Calculated properties

rSCAN predicts that Hf3N2 (C2/m) has a calculated energy gap of 0.00 eV.
GGA-PBEsol predicts that laurite (RuS₂) has a calculated energy gap of 0.48 eV. Experimentally, it has a band gap of 1.3 eV (indirect).
HSEsol predicts that the (11-20) surface of B3As2Sb (P3m1) (3.5 Å film) has a calculated energy gap of 1.89 eV.
DFT-LDA predicts that rock salt CaTe (110) (t_film = 4.5 Å) has a calculated energy gap of 2.15 eV. Measurements on bulk CaTe (Fm-3m) find an optical gap of 4.1 eV.
DFT-LDA gives a nanosheet of rhombohedral Sb₂Te₃ (R-3m) (2-layer) a calculated energy gap of 0.32 eV. Experimentally, bulk Sb2Te3 (rhombohedral, R-3m) has a band gap of 0.3 eV.
GGA-PBE gives rhombohedral HfSe₆Zr₂ (R-3) a calculated energy gap of 0.38 eV.
r2SCAN+rVV10 gives beta-ClCs a calculated energy gap of 5.46 eV. Measurements on ClCs (Pm-3m) find a band gap of 8.1 eV.
HSE06@PBE gives a sheet of alpha-GeSe (Pnma) (1 layer) a calculated energy gap of 1.62 eV. Measurements on GeSe (Pnma) find a band gap of 1.26 eV (nanostructure, 4 layers, diffuse reflectance).
r²SCAN gives monoclinic C₂N₆Nb₄Ta₃V (Cm) a calculated energy gap of 0.00 eV.
HSE06+D3(BJ) predicts that cubic ordered Al₀.₇₅In₀.₂₅As (P-43m) has a calculated energy gap of 1.99 eV.
PBEsol+SOC gives a nanosheet of ClF₅Zr₃ a calculated energy gap of 1.40 eV.
GGA-PBEsol predicts that chalcopyrite CuInS₂ (110) (t_film = 7.8 Å) has a calculated energy gap of 0.74 eV. When bulk CuInS2 (chalcopyrite, I-42d) is measured, the band gap is 1.5 eV.